compound & space group & case & expt. & theory & remark & result \\
\hline
FeMo$_{20}$Si$_{42}$ & No. 71 & - & - & DFT-r2SCAN & - & mean atomic volume 13.3 Å3/atom \\
ThMo2O8 & P21/c & - & ThMo2O8 (Pbca): volume 16.53 Å³/atom (diffraction) & DFT-r2SCAN & - & mean atomic volume 16.9 Å3/atom \\
(2-1-11)-oriented Pd$_7$Fe$_2$ surface & No. 162 & slab: large & - & RPBE & - & adsorption energy of atomic oxygen at the GGA-RPBE level 0.57 eV \\
neptunium sesquitelluride & No. 62 & - & - & DFT-HSE06 & - & calculated min. direct gap 0.62 eV \\
CoNbSi & No. 62 & - & - & DFT-r2SCAN & - & K$_0$ 235 GPa \\
Ag$_3$Sc & No. 139 & - & - & DFT-r2SCAN & - & K$_0$ 99 GPa \\
HgBe3Te4 & P-43m & (210) surface & - & r²SCAN+rVV10 & - & surface energy per unit area 0.53 J/m2 \\
PbCdBr4 & P2/c & - & - & r²SCAN+U, scaled to measurement & - & Mn²⁺ emission energy (r2SCAN+U) 1.93 eV \\
(0 1 0)-oriented scandium monocarbide surface & No. 62 & - & - & DFT-r2SCAN & - & surface energy per unit area 2.15 J/m2 \\
Al$_2$AgNaF$_8$ & No. 38 & - & - & DD-RSH-CAM with spin-orbit coupling & - & calculated minimum direct energy gap less the fundamental gap with the dielectric-dependent range-separated hybrid DD-RSH-CAM 0.00 eV \\
PdNaF$_3$ & No. 62 & - & - & DFT-r2SCAN & - & calculated VBM–CBM gap 1.33 eV \\
ordered Ga$_{0.25}$Al$_{0.75}$As & No. 215 & - & - & r²SCAN+rVV10 & - & K$_0$ 77 GPa \\
NdLi$_3$As$_2$ & No. 164 & - & - & DFT-r2SCAN & - & mean atomic volume 18.6 Å3/atom \\
GaIn$_2$N$_3$ & No. 36 & - & - & DFT-r2SCAN & - & modulus of elasticity in shear 72 GPa; Young's modulus E 187 GPa \\
CsPd4TeSe & Amm2 & - & - & DFT-r2SCAN & - & modulus of elasticity in shear 18 GPa; Young's modulus E 47 GPa \\
(1 0 0)-oriented GaCdAgTe$_3$ surface & No. 8 & - & - & DFT-r2SCAN & may be polar & surface energy per unit area 0.31 J/m2 \\